First-principles data

Q: What does vdW-DF3-opt2 give for monoclinic Nb5VN3 (Cm)?
A: The density of states within about 0.2 eV of the Fermi level is 0.450 states/eV per atom.

Task: estimate the DFT-PBEsol result for monoclinic Ga4PSb3 (Cm) (-2.4% (001) biaxial strain) (remark: without LO-TO splitting).
Answer: top optical phonon 331 cm-1

Q: What does HISS give for MgRh2In (Fm-3m) (remark: without LO-TO splitting)?
A: The top optical phonon is 291 cm-1.

Task: estimate the DFT (LDA) result for monoclinic Co3Fe6SiGe2 (C2/m) (remark: doubtful: it includes the strain energy of another functional's geometry).
Answer: energy of mixing from Fe2CoGe and Fe2CoSi in the P4/mmm structure 7.125 meV/atom

Task: estimate the optB88-vdW+SOC result for rhombohedral NiCoLa2Se6 (R-3).
Answer: density of states within about 0.2 eV of the Fermi level 0.627 states/eV per atom

Task: estimate the PBEsol+DMFT result for rhombohedral V2S3 (R-3c) (at 6 GPa).
Answer: largest lasting moment of a d shell in the paramagnet 0.571 μB, largest instantaneous moment of a d shell 1.942 μB and mass enhancement of the quasiparticles 1.716

Task: estimate the DFT-PBEsol result for cubic CuRu2W (Fm-3m) (remark: without LO-TO splitting).
Answer: top optical phonon 227 cm-1

Task: estimate the DFT-PBEsol result for In2Ga2S5Se (C2) (-3% uniaxial strain along [100]) (remark: without LO-TO splitting).
Answer: top optical phonon 353 cm-1

Task: estimate the vdW-DF2 result for monoclinic Zn2Li2AsP (Cm) (remark: doubtful: the gap is so narrow that the bands may be inverted).
Answer: hole mass (harmonic mean over directions) 0.126 m_e

Task: estimate the DFT-PBEsol result for monoclinic VNbSc2O7 (Cm).
Answer: largest spin moment on one atom 1.263 μB

Task: estimate the DFT-HSE06 result for NaLiCu2S2 (Imm2).
Answer: volume 16.7 Å³/atom

Q: What does DFT-PBEsol give for tetragonal AlInAsP (P-4m2)?
A: The theoretical smallest direct gap is 0.947 eV.

Q: What does DFT-HSE06 give for HoCo3B2 (P6/mmm) (+1.5% uniaxial strain along [11-20])?
A: The largest spin moment on one atom is 3.961 μB.
In experiments on unstrained HoCo3B2 (phase not stated), the ordered moment is 5.08 μB (for Ho, 4.5 K, neutron diffraction).

Task: estimate the PET-OMat-S (machine-learned potential) result for orthorhombic BeHg4Se2Te3 (Imm2).
Answer: lowest optical phonon at the zone centre (negative if imaginary) 16.27 cm⁻¹

Q: What does optB86b-vdW give for monoclinic SnCd4GeO8 (C2/m) (remark: doubtful: it includes the strain energy of another functional's geometry)?
A: The energy of formation is -1.45 eV/atom.

Task: estimate the DFT-PBEsol result for hexagonal AcNaTe2 (P63/mmc).
Answer: elastic constant C13 15.78 GPa, elastic constant C33 45.50 GPa, elastic constant C44 3.81 GPa, Poisson's ratio (Hill average) 0.347, longitudinal speed of sound in a polycrystal 2.629 km/s and transverse speed of sound in a polycrystal 1.272 km/s

Task: estimate the DFT-r2SCAN result for cubic TiZrF6 (Fm-3m) (remark: not the ground state).
Answer: energy of formation -3.69 eV/atom

Task: estimate the DFT (LDA) result for trigonal TaSi5C6 (P3m1).
Answer: density of states within about 0.4 eV of the Fermi level 0.214 states/eV per atom

Q: What does DFT-PBEsol give for hexagonal AlRuNb6C4 (P-6m2)?
A: The phonon-limited resistivity at 300 K is 64.8 μΩ cm.

Q: What does DFT-r2SCAN give for cubic NiNbGe (F-43m) (keeping the NbNiSn lattice)?
A: The mean distance to the nearest neighbour is 2.587 Å and the mean distance from the Ge site to its 4 nearest neighbours is 2.587 Å.

Task: estimate the DFT (LDA) result for cubic ZnBe3Se4 (P-43m) (at 4 GPa).
Answer: volume 16.9 Å³/atom

Task: estimate the DFT-PBEsol result for CoSe (P63/mmc).
Answer: volume 13.9 Å³/atom
In the lab, CoSe (P63/mmc) shows a volume of 15.12 Å³/atom (diffraction).

Task: estimate the DFT-r2SCAN result for tetragonal SnMgAg (I4mm) (remark: doubtful).
Answer: density of states within about 0.2 eV of the Fermi level 0.320 states/eV per atom and mean Fermi velocity 11.28 10⁵ m/s

Task: estimate the DFT-r2SCAN result for Sc4Zn3Al (R-3m).
Answer: energy of formation -0.45 eV/atom

Q: What does DFT-PBEsol give for rhombohedral PtRh3La2 (R-3m)?
A: The bulk modulus is 158 GPa.

Task: estimate the PET-OMat-S+D3(BJ) (machine-learned potential) result for TiSi4C5 (R3m) (remark: without LO-TO splitting).
Answer: top optical phonon 897 cm-1

Task: estimate the DFT-PBEsol result for trigonal WMoNaCs3O8 (P3m1) (+1% (0001) biaxial strain).
Answer: volume 20.5 Å³/atom

Q: What does rigid-ion Morse (force field) give for zinc-blende SrO?
A: The energy relative to the rocksalt structure is 288.6 meV/atom.

Task: estimate the DFT-r2SCAN result for orthorhombic SnGe2Pb2 (Imm2).
Answer: density 6.925 g/cm³, mean distance to the nearest neighbour 2.714 Å, lattice constant a 4.412 Å, lattice constant b 4.475 Å, lattice constant c 32.96 Å and mean distance from the Pb site to its 4 nearest neighbours 2.895 Å

Task: estimate the r²SCAN+rVV10 result for CuAu2AgIn (P3m1).
Answer: volume 18.4 Å³/atom

Q: What does r²SCAN+D3(BJ) give for monoclinic Sn2TiSe6 (C2/m) (keeping the ZrSn2Se6 lattice) (remark: without LO-TO splitting)?
A: The top optical phonon is 258 cm-1.

Task: estimate the DFT-r2SCAN result for orthorhombic Cd2BeO3 (Imm2) (-1.6% (001) biaxial strain).
Answer: volume 12.2 Å³/atom